DFT results

DFT-LDA predicts that TaSiCSn (Pmm2, orthorhombic) has a density of states within about 0.2 eV of the Fermi energy of 0.592 states/eV per atom.
Experiment gives GaAs (F-43m) a shear modulus of 46.6 GPa, a Young's modulus of 123 GPa, a C11 of 118.1 GPa (zincblende, single crystal, pure), a C12 of 53.8 GPa (zinc blende, 300 K) and a C44 of 60 GPa. DFT (PBEsol) gives zinc blende GaAs a Voigt–Reuss–Hill shear modulus of 43.06 GPa, a Young's modulus (Voigt–Reuss–Hill average) of 107.0 GPa, a C11 of 109.5 GPa, a C12 of 49.31 GPa and a C44 of 54.77 GPa.
DFT (PBE) gives CsPbI₃ (Pm3̄m, cubic) a conduction-band effective mass of 0.18 m0.
DFT (PBE) predicts that Ge₃Si₃N₈ (R3̄m, rhombohedral) ((0001)-plane biaxial strain: +1.5%) has a calculated smallest valence-to-conduction band gap at the same k-point of 2.542 eV.